cubic Mo15Ru (Pm-3m), using the Ta15Ru cell parameters / r2SCAN meta-GGA / computed band gap: 0.00 eV
orthorhombic Li2CdGeSe2Te2 (Ama2) / SCAN+rVV10 / computed band gap: 0.00 eV
CdPb3Zn4Se8 (P3m1), on the lattice of CdHg3Zn4Se8 / HSE06 hybrid DFT / computed band gap: 1.15 eV
monoclinic ScBiRu2O6 (C2/m) / rSCAN / computed band gap: 0.00 eV
cubic Li2Ti3TaO8 (P4_332) / HSE06 hybrid DFT / computed band gap: 0.00 eV
ilmenite-type CaSnO3 / HSE06 hybrid DFT / computed band gap: 4.75 eV [observed: band gap = 4.4 eV (powder, optical absorption)]
cubic SiC2N4 (Pn-3m) / B1WC / computed band gap: 5.60 eV
orthorhombic Pb4SSeTe2 (Imma), Imma site ordering, fraction of unlike pairs = 62% / N12-SX / computed band gap: 0.57 eV